DFT results

1. TiSn3S4Te4 (C2/m), Cl substituting for S, 1 in 12: BEEF-vdW (remark: doubtful: it includes the strain energy of another functional's geometry) substitution energy E_sub -0.97 eV
2. Cl₆KLiMn (P312), (112̄0) slab, thickness t = 6.2 Å: DFT (PBEsol) CBM depth below vacuum 6.67 eV
3. PtTe (R3̄m), As atom occupying a Te lattice site (As_Te), sublattice concentration 1/14: r2SCAN+rVV10+SOC (remark: doubtful: it includes the strain energy of another functional's geometry) substitution energy E_sub 0.40 eV
4. NiRh₂Sn (Fm3̄m): DFT (LDA) D(E) averaged from about 0.2 eV below to about 0.2 eV above EF 1.406 states/eV per atom, average vF 1.813 10⁵ m/s, spin polarization near the Fermi level -53.24 %, highest spin moment of any atom 0.493 Bohr magnetons
5. ZrS (zirconium monosulfide) (P4/nmm), Cl atom occupying a S lattice site (Cl_S), sublattice concentration 1/16: mBEEF D(E) averaged from about 0.4 eV below to about 0.4 eV above EF 0.549 states/eV per atom
6. Ga₂SeTe₂ (Cm), Cd atom occupying a Ga lattice site (Cd_Ga) (next to 1 Se and 3 Te), sublattice concentration 1/12: DFT (PBEsol) D(E) averaged from about 0.4 eV below to about 0.4 eV above EF 0.126 states/eV per atom
7. Cl₅Rb₂STa (I4mm), Sb atom occupying a S lattice site (Sb_S), sublattice concentration 1/4: DFT (PBEsol) M_tot per cell 1 Bohr magnetons, highest spin moment of any atom 0.285 Bohr magnetons
8. As₂HfSb₂Zr₃ (P3m1), neutral O interstitial defect (Oᵢ), calculated in a cell of 32 atoms: hybrid DFT (HSE06) D(E) averaged from about 0.4 eV below to about 0.4 eV above EF 0.269 states/eV per atom
9. Cd₂S₃SeZn₂ (R3m), neutral S antisite on the Se site (S_Se), calculated in a cell of 32 atoms: hybrid DFT (HSE06) calculated width of the largest electronic gap close to EF 2.275 eV, calculated energy gap between occupied and unoccupied states 2.275 eV
10. Hf4TaNbSe6Te6 (P1): rVV10 D(E) averaged from about 0.4 eV below to about 0.4 eV above EF 0.445 states/eV per atom, enthalpy of mixing ΔH_mix from the Cm end members Hf₂TaSe₃Te₃ and Hf₂NbSe₃Te₃ -0.816 meV/atom
11. AlGa₄Pd (I4/mcm), neutral Pd antisite on the Ga site (Pd_Ga), calculated in a cell of 24 atoms: HSE12 D(E) averaged from about 0.4 eV below to about 0.4 eV above EF 0.261 states/eV per atom
12. ordered Hf₀.₅Ti₀.₅Ni (P2₁/m): hybrid DFT (HSE06) D(E) averaged from about 0.2 eV below to about 0.2 eV above EF 0.437 states/eV per atom
13. ZnV₂O₆ (zinc metavanadate) (Amm2), (110) slab, thickness t = 3.7 Å: hybrid DFT (HSE06) calculated lowest direct bandgap 4.252 eV [experiment: bulk ZnV2O6 (C2/m): smallest direct gap 2.6 eV (powder, diffuse reflectance)]
14. AcNaTe₂ (R3̄m): DFT (r2SCAN) calculated lowest direct bandgap 2.636 eV
15. Cu₆O₈Sn (Fm3̄m), neutral O vacancy defect (v_O), calculated in a cell of 30 atoms: MS-B86bl D(E) averaged from about 0.4 eV below to about 0.4 eV above EF 0.433 states/eV per atom
16. SnZr₂ (P4/nmm), (100) slab, thickness t = 4.1 Å: DFT (r2SCAN) E_surf 1.68 J m⁻²
17. BiOsSe (P2₁/c), (001) slab, thickness t = 12.0 Å: HISS (remark: doubtful: the run may have ended in a false, metastable or unconverged electronic or spin state) E_surf 1.35 J m⁻²
18. Ag₃O₂ (R3̄m): AM05 D(E) averaged from about 0.4 eV below to about 0.4 eV above EF 0.555 states/eV per atom
19. RbKSc2S4 (P-6m2), Ca substituting for Sc, 1 in 8: rev-vdW-DF2 (remark: doubtful) M_tot per cell 0.388 Bohr magnetons, highest spin moment of any atom 0.035 Bohr magnetons
20. O₄TaTi (P2/c), (010) slab, thickness t = 5.6 Å: PET-OMat-S (machine-learned potential) E_surf 0.88 J m⁻²
21. YMnSiN (P4/nmm): MACE-MPA-0 (machine-learned potential) lowest Γ-point phonon frequency excluding acoustic modes (imaginary reported as negative) 119.0 cm⁻¹
22. SSb₃Te₂ (P3̄m1), P atom occupying a Sb lattice site (P_Sb) (site 2 of 3), sublattice concentration 1/18: rVV10 calculated energy gap between occupied and unoccupied states 0.033 eV
23. AlCMo₂ (R3m), (112̄0) slab, thickness t = 6.0 Å: hybrid DFT (HSE06) (remark: doubtful: it includes the strain energy of another functional's geometry) E_surf 2.72 J m⁻²
24. AgAu₂In₂ (Pmmn), neutral In self-interstitial (Inᵢ), calculated in a cell of 30 atoms: hybrid DFT (HSE06) D(E) averaged from about 0.4 eV below to about 0.4 eV above EF 0.281 states/eV per atom
25. B₄InN₄P (R3m), As atom occupying a P lattice site (As_P), x_As = 14.3%: DFT (LDA) D(E) averaged from about 0.4 eV below to about 0.4 eV above EF 0.144 states/eV per atom
26. ordered GeSe₀.₅Te₀.₅ (R3m), neutral Te vacancy defect (v_Te), calculated in a cell of 28 atoms: optB88-vdW calculated energy gap between occupied and unoccupied states 0.086 eV
27. Ge₅Si (C2/m): DFT (PBEsol) (remark: doubtful: the gap is so narrow that the bands may be inverted) hole effective mass mh* harmonically averaged over directions 0.053 m0
28. α-As2Te3 (C2/m): r2SCAN+D3(BJ) calculated width of the largest electronic gap close to EF 0.552 eV, calculated energy gap between occupied and unoccupied states 0.552 eV [experiment: band gap 1.0 eV (298 K)]
29. RuB₂ (ruthenium diboride) (Pmmn), Al atom occupying a B lattice site (Al_B), sublattice concentration 1/16: BEEF-vdW D(E) averaged from about 0.4 eV below to about 0.4 eV above EF 0.273 states/eV per atom
30. In3Al2PSb4 (Cm): MACE-MPA-0 (machine-learned potential) enthalpy of formation -0.16 eV per atom
31. A15 IrMo₃, Pd atom occupying an Ir lattice site (Pd_Ir), sublattice concentration 1/8: SG4 substitution energy E_sub 0.71 eV
32. Pd3Pt3CoAl2 (Cm): DFT (PBEsol) enthalpy of formation -0.55 eV per atom